DFT results

r²SCAN gives GeTa3C3Sn (#38) a ΔHf of 0.3 eV per atom. r²SCAN predicts that Ru4FeMnHf2 (#139) (at the lattice parameters of Ta2MnFeRu4) has a net spin moment of 0.9 μB/atom. HSE gives BaSiF6 (Fm-3m) a calculated lowest direct bandgap of 9.179 eV. Experiment gives unstrained SrC2 (I4/mmm) a volume of 19.09 Å³/atom (diffraction). GGA-PBEsol predicts that strontium dicarbide-I (-0.5% (100) biaxial strain) has a mean atomic volume of 18 Å³/atom. GGA-PBEsol predicts that Cd3ZnTe3Se (#160) (remark: doubtful) has an εs of 12. WC predicts that Sr4SeTe3 (#65) has a ΔHf of -1.8 eV per atom. evGW@r²SCAN gives BaSrScNbO6 (Cm) (+0.5% biaxial strain in the (001) plane) a calculated band gap of 5.3 eV. GFN1-xTB (tight binding) predicts that In2Ga2BAs5 (I-4m2) has a mean atomic volume of 22 Å³/atom. HSE predicts that AgCaPO4 (#82) has a calculated band gap of 4.1 eV. r²SCAN gives In3Hf2Mg (#10) a lattice parameter along the a axis of 4.194 Å, a length of lattice vector b of 4.467 Å, a lattice parameter c of 7.140 Å, a mass per unit volume of 9.425 g/cm³, a ⟨dNN⟩ of 3.050 Å and a mean Mg–neighbor distance (12 nearest neighbors) of 3.115 Å. GW (G₀W₀@r²SCAN) gives ZnBeTe2 (#115) a calculated lowest direct bandgap of 3.014 eV. HSE predicts that palmierite-type Nb2Ba3O8 (-2% (10-10) biaxial strain) has a calculated band gap of 6.2 eV. PBEsol+DMFT gives MoSSe (#11) (at the lattice parameters of SnSSe) a largest long-lived d-shell local moment in the paramagnetic state of 1.292 μ_B and a largest instantaneous d-shell magnetic moment of 2.158 μ_B. TASK predicts that MgHg3TeSe3 (Cm) has a harmonic mean of the directional hole effective masses of 0.247 m_0. N12 predicts that half-Heusler SnRhTa (+1.5% (001) biaxial strain) has a mean atomic volume of 19 Å³/atom. PET-OMat-S (machine-learned potential) gives NiAu2CuSn2 (Immm) (at 16 GPa) a mean atomic volume of 16 Å³/atom. PET-OMat-S (machine-learned potential) gives ZrHfRu2 (P4/mmm) a mean atomic volume of 17 Å³/atom. SCAN gives Ir2In2B (C2/m) a N(E) within ~0.4 eV of EF of 0.302 states/eV per atom. DFT-LDA predicts that L12 Ni3Ge (Pm-3m) (-4.5% biaxial strain in the (111) plane) (remark: doubtful: the average over energy may be far from the value at the Fermi level itself, and can even change the other way) has a N(E) within ~0.2 eV of EF of 0.498 states/eV per atom. r²SCAN predicts that Zn4HfSc3 (#123) has a calculated band gap of 0.0 eV. In experiments on unstrained CuSiO3 (R-3), the volume is 15.50 Å³/atom (diffraction). r²SCAN+D3(BJ) gives copper metasilicate (CuSiO3) (#51) (-1.5% axial strain in the [010] direction) (remark: not the ground state) a mean atomic volume of 11 Å³/atom. DFT-LDA gives Zn2Cd2SSe3 (#156) a ΔHf of -0.6 eV per atom. HSE gives GaAl2P3 (I-4m2) (-1% biaxial strain in the (001) plane) a calculated band gap of 2.2 eV. LAK gives SnCaO2S (#99) a calculated lowest direct bandgap of 1.654 eV. Experiment gives Ga2O3 (C2/m) a volume of 10.44 Å³/atom (273 K, diffraction). PET-OMAD-S (machine-learned potential) predicts that gallia (Ga2O3) (#194) has a mean atomic volume of 10 Å³/atom. In experiments on CdP2 (I4122), a = 7.683, c = 4.46 Å (X-ray diffraction). In experiments on CdP2 (α, Pna21), the density is 4.18 g/cm³ (single crystal, X-ray). r²SCAN gives cadmium diphosphide (CdP2) (#98) a lattice parameter along the a axis of 7.750 Å, a lattice parameter c of 4.480 Å, a mass per unit volume of 4.303 g/cm³ and a ⟨dNN⟩ of 2.344 Å. GGA-PBEsol gives MgZn5Te6 (P3m1) a mean atomic volume of 29 Å³/atom. r²SCAN predicts that Zn4Se3Te (#160) has a calculated band gap of 1.0 eV. MACE-MPA-0 (machine-learned potential) gives InCuNiPd (#119) a G_Hill of 41.74 GPa, a VRH-averaged elastic modulus E of 113.4 GPa, an elastic stiffness coefficient c11 of 168.6 GPa, an elastic stiffness coefficient c12 of 101.6 GPa, an elastic stiffness coefficient c13 of 126.2 GPa and an elastic stiffness coefficient c33 of 158.0 GPa. GGA-PBEsol predicts that Au2Ba5O8 (#139) has a lowest optical phonon frequency at Γ (imaginary shown as negative) of 60.12 cm⁻¹. r²SCAN+D3(BJ)-ATM gives strontium orthostannate (Sr2SnO4) (#55) a mean atomic volume of 15 Å³/atom. r²SCAN predicts that Al6WTaTi4 (#12) has a mass per unit volume of 6.257 g/cm³, a ⟨dNN⟩ of 2.771 Å, a lattice parameter along the a axis of 7.943 Å, a length of lattice vector b of 8.164 Å, a lattice parameter c of 6.204 Å and a conventional-cell β of 108.7 deg.